| compound | space group | system | theory | computed Eg [eV] | observed |
|---|---|---|---|---|---|
| Na₂Te₂O₅ | C2/c | start: r²SCAN | GW (G₀W₀@r2SCAN) | 4.98 | - |
| CsTl4Bi2 | Pnnm | - | r2SCAN+rVV10 | 0.00 | - |
| ReRu3 | P63/mmc | - | r²SCAN | 0.00 | - |
| Ta₂Se | P4/nmm | - | r²SCAN | 0.00 | band gap 0 eV (a metal, no gap) |